silver orthoarsenate (Ag$_3$AsO$_4$) (P$\bar{4}$3n), Pt-on-Ag substitution (PtAg), 1 of 12 replaced by HSE06 -> D(E) averaged from about 0.4 eV below to about 0.4 eV above E$_F$ 0.050 states/eV per atom
BeAcGeH (P3m1), neutral H vacancy, 36-atom cell by r²SCAN -> total spin moment per cell 1 μ_B, largest local magnetic moment (spin contribution) 0.064 μ_B
Cu$_2$NiCo$_2$ (110) surface (I4mm), film thickness 6.9 Å by HSE06 (remark: doubtful: the cells may be in different spin or electronic states, so their differences needn't come from the stated change) -> D(E) averaged from about 0.2 eV below to about 0.2 eV above E$_F$ 0.176 states/eV per atom, DOS spin polarization near E$_F$ -9.71 %, largest local magnetic moment (spin contribution) 2.152 μ_B
CoVAs (Pnma) by PBEsol -> E$_f$ -0.5 eV atom⁻¹
Zr$_2$HfPb$_3$O$_9$ (P3m1), Sr-on-Pb substitution (SrPb) (site 3 of 3), 1 of 9 replaced by PBEsol -> energy of substitution -4.0 eV
GaPtSi (F$\bar{4}$3m), Sb-on-Si substitution (SbSi), 1 of 8 replaced by N12 -> energy of substitution 0.3 eV
VTi$_2$HfO$_8$ (Immm) by vdW-DF2 -> D(E) averaged from about 0.4 eV below to about 0.4 eV above E$_F$ 0.283 states/eV per atom, DOS spin polarization near E$_F$ 87.62 %, largest local magnetic moment (spin contribution) 0.870 μ_B
ordered Sn$_{0.0625}$Ge$_{0.75}$Si$_{0.1875}$ (P3m1), As-on-Si substitution (AsSi) (site 2 of 3), 1 of 9 replaced by LDA (remark: doubtful: it includes the strain energy of another functional's geometry) -> energy of substitution 0.4 eV
MnNb$_5$ (110) surface (P4/mmm), film thickness 9.0 Å by HSE06 (remark: doubtful: it includes the strain energy of another functional's geometry) -> E$_{surf}$ 2.5 J/m²
Ni$_3$PtFeMn (P4mm) by vdW-DF-cx -> D(E) averaged from about 0.2 eV below to about 0.2 eV above E$_F$ 1.376 states/eV per atom, DOS spin polarization near E$_F$ -17.29 %, largest local magnetic moment (spin contribution) 3.010 μ_B
cubic calcium metasilicate perovskite, Hf-on-Ca substitution (HfCa), 1 of 8 replaced by r²SCAN (remark: doubtful: the cell's symmetry or starting geometry may have kept it from a lower structure) -> average nearest-neighbor distance at the 12-coordinate dopant site 2.526 angstrom
MgZn3S4 (I-42m), Sb substituting for S, 1 in 16 by HSE06 (remark: doubtful: it includes the strain energy of another functional's geometry) -> energy of substitution 3.6 eV
CdCu$_2$Ca$_5$ (I4/mcm), neutral Cd vacancy defect (VCd), supercell of 32 atoms by HSE06 -> D(E) averaged from about 0.4 eV below to about 0.4 eV above E$_F$ 0.582 states/eV per atom
Sr2Rh4ZnSn3 (P-4m2) by optB86b-vdW (remark: doubtful: it includes the strain energy of another functional's geometry) -> E$_f$ -0.6 eV atom⁻¹
HfTaNbN3 (P3m1), neutral Hf vacancy (site 1 of 2), 48-atom cell, from the pure elements by r²SCAN -> energy of formation 1.4 eV
YNa$_2$KCl$_6$ (R3) by HSE06 -> computed max. energy gap near E$_F$ 6.810 eV, computed ε(lowest unoccupied) − ε(highest occupied) 6.810 eV
ordered Hf$_{0.5}$Ti$_{0.5}$S$_2$ (C2/m), sheet, layer number N = 1 by PET-MAD-S 1.6+D3(BJ) (machine-learned potential) -> energy of cleavage 0.4 J/m²
gallium tantalate (GaTaO$_4$) (Pna2$_1$), (010) surface plane, film thickness 13.9 Å by EV93 -> conduction band minimum below the vacuum level 3.9 eV
Ni$_2$PdCo (11$\bar{2}$0) surface (R3m), film thickness 7.7 Å by r²SCAN -> WF 4.4 eV
SiSbSe$_3$ (R$\bar{3}$), sheet, 2-layer-thick film by rVV10 -> valence band maximum below the vacuum level 5.4 eV
LuVO4 (P2/c), (001) surface, 10.1 Å film by HSE06 -> computed E$_g$ (direct) 3.876 eV; vs measured: bulk LuVO4 (I41/amd): band gap 3.87 eV (luminescence excitation spectra)
Hf$_3$ScN$_4$ (Pm$\bar{3}$m) by r²SCAN -> V/N 11 Å^3/atom
CuV$_5$ (C2/m), Ag-on-Cu substitution (Ag$_\text{Cu}$), 1 of 4 replaced by HSE06 -> D(E) averaged from about 0.4 eV below to about 0.4 eV above E$_F$ 0.685 states/eV per atom
GaAl$_3$Mn$_4$Ge$_4$ (I4mm) by HSE06 -> computed energy band gap 0.0 eV